Simulation summary

DD-RSH-CAM gives Cu2SrO4 (space group I41/a, tetragonal) a theoretical max. energy gap near E_F of 3.121 eV and a theoretical energy gap between occupied and unoccupied states of 3.121 eV.

RS-DDH gives wurtzite CdTe (space group P63mc) a theoretical max. energy gap near E_F of 1.605 eV and a theoretical energy gap between occupied and unoccupied states of 1.605 eV. When CdTe (wurtzite, P63mc) is measured, the band gap is 1.53 eV (nanostructure, micro-photoluminescence).

HSE predicts that the neutral hydrogen interstitial (H_i) in alpha-NbO2 (48-atom simulation cell) (remark: doubtful: the run may have ended in a false, metastable or unconverged electronic or spin state) has a theoretical max. energy gap near E_F of 0.870 eV and a theoretical energy gap between occupied and unoccupied states of 0.000 eV. Experiment gives undoped NbO2 (I41/a) a band gap of 0.88 eV.

OFR2 predicts that iodine replacing tellurium (I_Te) (site 3 of 4) in CsTe4 (space group P21/c, monoclinic) (sublattice concentration 1/32) has a theoretical max. energy gap near E_F of 0.380 eV and a theoretical energy gap between occupied and unoccupied states of 0.000 eV.

r²SCAN0 gives Ca3Al2As4 (space group C2/c) a theoretical max. energy gap near E_F of 2.588 eV and a theoretical energy gap between occupied and unoccupied states of 2.588 eV.

HSE gives the neutral zinc self-interstitial (Zn_i) in ZnMg3O4 (space group C2/m, monoclinic) (32-atom simulation cell) a theoretical max. energy gap near E_F of 2.845 eV and a theoretical energy gap between occupied and unoccupied states of 1.533 eV.

HSE predicts that a neutral zirconium-site vacancy (V_Zr) in ZrMgNa2Se4 (space group P2/m, monoclinic) (32-atom simulation cell) (remark: doubtful: a hybrid seldom loses a moment, so this one has probably kept a false state from its start) has a theoretical max. energy gap near E_F of 1.747 eV, a theoretical energy gap between occupied and unoccupied states of 0.000 eV, a net magnetic moment of the simulation cell (spin only) of 0.002 μ_B and a largest local spin magnetic moment μ_spin of 0.002 μ_B.

HSE predicts that VLiSe2 (space group R3m, rhombohedral) has a theoretical max. energy gap near E_F of 0.745 eV and a theoretical energy gap between occupied and unoccupied states of 0.745 eV.

optB88-vdW gives Zn7S5Te2 (space group Cm, monoclinic) a theoretical max. energy gap near E_F of 1.033 eV and a theoretical energy gap between occupied and unoccupied states of 1.033 eV.

r²SCAN-L gives diamond cubic Si (space group Fd-3m) a theoretical max. energy gap near E_F of 0.819 eV and a theoretical energy gap between occupied and unoccupied states of 0.819 eV. When Si (Fd-3m) is measured, the band gap is 1.12 eV (diamond structure).

HSE gives a neutral In-on-Ga antisite (site 3 of 6) in In2Ga6P3As5 (space group P1) (32-atom cell) a theoretical max. energy gap near E_F of 1.367 eV and a theoretical energy gap between occupied and unoccupied states of 1.367 eV.

r²SCAN+D3(BJ) gives bismuth replacing tellurium (Bi_Te) (next to 1 As and 2 Sb) in SbAsTe3 (space group Pnma, orthorhombic) (sublattice concentration 1/24) a theoretical max. energy gap near E_F of 0.296 eV and a theoretical energy gap between occupied and unoccupied states of 0.000 eV.

HSE predicts that O substituting for N (site 2 of 5) in Sr3Ga3N5 (space group P-1) (1 in 20) has a theoretical max. energy gap near E_F of 2.295 eV and a theoretical energy gap between occupied and unoccupied states of 0.000 eV.

HISS gives tin replacing zinc (Sn_Zn) (site 2 of 2) in 4H-ZnS (sublattice concentration 1/16) a theoretical max. energy gap near E_F of 1.994 eV and a theoretical energy gap between occupied and unoccupied states of 1.994 eV. In the lab, undoped ZnS (4H, P63mc) shows a band gap of 3.85 eV.

HSE gives the neutral strontium self-interstitial (Sr_i) in RhSrO6At (space group P312, trigonal) (27-atom simulation cell) a theoretical max. energy gap near E_F of 1.839 eV and a theoretical energy gap between occupied and unoccupied states of 0.000 eV.

GGA-PBEsol gives a neutral lanthanum-on-lithium antisite defect (La_Li) (site 2 of 3) in LaLi3At6 (space group C2, monoclinic) (30-atom simulation cell) a theoretical max. energy gap near E_F of 1.962 eV and a theoretical energy gap between occupied and unoccupied states of 0.000 eV.

RS-DDH predicts that ZrHf4S2Se8 (space group P3m1, trigonal) has a theoretical max. energy gap near E_F of 0.879 eV and a theoretical energy gap between occupied and unoccupied states of 0.879 eV.

GGA-PBEsol predicts that a neutral hafnium-site vacancy (V_Hf) in a sheet of SnHf2S6 (36-atom simulation cell) has a theoretical max. energy gap near E_F of 0.752 eV and a theoretical energy gap between occupied and unoccupied states of 0.752 eV.

r²SCANh predicts that Pt7MoN16 (space group P-1, triclinic) (distant dopant pair) (remark: doubtful: the moment doesn't fit the electron count, so bands are partly filled on this k-mesh) has a theoretical max. energy gap near E_F of 0.532 eV, a theoretical energy gap between occupied and unoccupied states of 0.000 eV, a net magnetic moment of the simulation cell (spin only) of 5.25 μ_B and a largest local spin magnetic moment μ_spin of 1.717 μ_B.

HSE03 predicts that a neutral Te vacancy (site 1 of 2) in TaTe2H (space group R3m) (28-atom cell) has a theoretical max. energy gap near E_F of 0.601 eV and a theoretical energy gap between occupied and unoccupied states of 0.601 eV.

r²SCAN+D3(BJ)-ATM gives a neutral chlorine-site vacancy (V_Cl) (site 5 of 5) in La2Cl5At (space group Pm, monoclinic) (32-atom simulation cell) a theoretical max. energy gap near E_F of 2.906 eV and a theoretical energy gap between occupied and unoccupied states of 0.273 eV.

QSGW predicts that selenium replacing phosphorus (Se_P) in Zn2PN3 (space group Cmc21, orthorhombic) (sublattice concentration 1/6) has a theoretical max. energy gap near E_F of 2.154 eV and a theoretical energy gap between occupied and unoccupied states of 2.154 eV. In experiments on undoped Zn2PN3 (Cmc21), the band gap is 3.7 eV (powder, diffuse reflectance).

SCAN0 gives Na2AcSbTe4 (space group P2/m) a theoretical max. energy gap near E_F of 1.917 eV and a theoretical energy gap between occupied and unoccupied states of 1.917 eV.

HSE predicts that Bi substituting for Te in Rb2KTeH (space group P4/mmm) (1 in 8) has a theoretical max. energy gap near E_F of 1.541 eV, a theoretical energy gap between occupied and unoccupied states of 0.983 eV and a net magnetic moment of the simulation cell (spin only) of 1 μ_B.

LDA gives Ga3Se2S (space group P3m1, trigonal) a theoretical max. energy gap near E_F of 0.812 eV and a theoretical energy gap between occupied and unoccupied states of 0.812 eV.

AK13 gives germanium replacing silicon (Ge_Si) in ZnAg2SiTe4 (space group I-42m, tetragonal) (sublattice concentration 1/5) a theoretical max. energy gap near E_F of 0.694 eV and a theoretical energy gap between occupied and unoccupied states of 0.694 eV.

WC predicts that fluorine replacing oxygen (F_O) (next to 3 Hf) in HfPbO3 (space group P-1, triclinic) (sublattice concentration 1/18) has a theoretical max. energy gap near E_F of 2.233 eV and a theoretical energy gap between occupied and unoccupied states of 0.000 eV. Experiment gives undoped HfPbO3 (perovskite, Pbam) a band gap of 3.4 eV (optical measurement).

DD-r²SCANH gives Bi2Al4O9 (space group Pbam) a theoretical max. energy gap near E_F of 5.263 eV and a theoretical energy gap between occupied and unoccupied states of 5.263 eV.

HSE gives a freestanding sheet of P a theoretical max. energy gap near E_F of 1.584 eV and a theoretical energy gap between occupied and unoccupied states of 1.584 eV.

TM gives a neutral germanium-site vacancy (V_Ge) (site 2 of 2) in Ga2Zn3Ge3N8 (space group P-4, tetragonal) (32-atom simulation cell) (remark: doubtful: the moment doesn't fit the electron count, so bands are partly filled on this k-mesh) a theoretical max. energy gap near E_F of 0.536 eV and a theoretical energy gap between occupied and unoccupied states of 0.000 eV.

HSE predicts that antimony replacing tellurium (Sb_Te) in KTeOF3 (space group P21, monoclinic) (sublattice concentration 1/4) has a theoretical max. energy gap near E_F of 2.915 eV, a theoretical energy gap between occupied and unoccupied states of 2.201 eV, a net magnetic moment of the simulation cell (spin only) of 1 μ_B and a largest local spin magnetic moment μ_spin of 0.186 μ_B.

HSE06+D3(BJ) predicts that phosphorus replacing oxygen (P_O) (site 3 of 6) in VO3 (space group C2/m, monoclinic) (8.33% P-doped) has a theoretical max. energy gap near E_F of 0.387 eV, a theoretical energy gap between occupied and unoccupied states of 0.000 eV, a net magnetic moment of the simulation cell (spin only) of 3 μ_B and a largest local spin magnetic moment μ_spin of 1.313 μ_B.